Calculated properties

* zinc diarsenide (P21/c, No. 14), single point on the r2SCAN geometry: G0W0@r2SCAN calculated bandgap energy 1.00 eV [measured: band gap 0.92 eV]
* Ag1 Te2 Tl1 (I-4m2, No. 119), structure relaxed with r2SCAN+rVV10: HSE06 with spin-orbit coupling calculated bandgap energy 0.00 eV [measured: Ag1 Te2 Tl1 (phase not stated): band gap 0.6 eV]
* NaAsS2 (P21/c): HSE06 calculated bandgap energy 1.99 eV [measured: band gap 2.23 eV]
* forsterite (dimagnesium silicate): PBE+D3 calculated bandgap energy 4.84 eV [measured: optical gap 7.5 eV (forsterite, single crystal, onset of absorption, possibly excitonic, band gap may be higher, optical transmission)]
* pyrite-type NiS2 (Pa-3), on the r2SCAN structure: HSE06 calculated bandgap energy 2.25 eV [measured: band gap 0.3 eV (vaesite, 300 K, approximate value)]
* sillenite-type Bi12GeO20: r²SCAN calculated bandgap energy 2.94 eV [measured: band gap 3.25 eV (photoconductivity)]
* vacancy-ordered double perovskite Cs2SnBr6 (Fm-3m): rVV10 calculated bandgap energy 0.77 eV
* As2 Mn2 Zn1 (P-3m1, No. 164): HSE06 calculated bandgap energy 1.16 eV
* LiZnP (F-43m), on the r2SCAN structure: G0W0@r2SCAN calculated bandgap energy 2.14 eV [measured: band gap 2.04 eV (optical measurement at room temperature)]
* half-Heusler hafnium nickel stannide: HSE06, corrected for spin-orbit coupling calculated bandgap energy 0.40 eV [measured: band gap 0.22 eV (half-Heusler, approximate, undoped)]
* Ba1 Fe1 O10 Si4 (P4/ncc, No. 130): HSEsol calculated bandgap energy 4.21 eV
* KH (Fm-3m): HSE06 calculated bandgap energy 4.49 eV
* Cu3PS4 (Pmn21), on the r2SCAN structure: LC-ωPBE calculated bandgap energy 7.08 eV
* LaCuOSe (P4/nmm): SCAN calculated bandgap energy 1.82 eV [measured: band gap 2.8 eV (direct)]
* red bronze KMo3O9 (C2/m, No. 12), single point on the r2SCAN geometry: QSGW calculated bandgap energy 1.63 eV
* NiPS3 (C2/m): HSE06 calculated bandgap energy 3.05 eV [measured: band gap 1.6 eV (monoclinic, approximate)]
* B3 K1 O9 Zn4 (P2/c, No. 13), single point on the r2SCAN geometry: B3LYP calculated bandgap energy 5.05 eV
* Cu1 Rb1 Se3 Zr1 (Cmcm, No. 63): PBE0 calculated bandgap energy 1.68 eV [measured: band gap 0.95 eV (diffuse reflectance)]
* Ba3 Cl1 In1 S4 (I4/mcm, No. 140): vdW-DF2 calculated bandgap energy 2.69 eV
* In1 Na1 Te2 (I4/mcm, No. 140): r2SCANh calculated bandgap energy 1.53 eV
* bismuth oxyselenide (I4/mmm, No. 139): HSE06 calculated bandgap energy 1.14 eV
* zinc-blende boron monophosphide, single point on the r2SCAN geometry: HSE06 calculated bandgap energy 1.96 eV [measured: band gap 2.0 eV (zinc blende)]
* Be4Si2O7(OH)2 (Cmc21): B3LYP calculated bandgap energy 7.93 eV
* orthorhombic dibarium silicate (Pnma, No. 62): revTPSS calculated bandgap energy 4.96 eV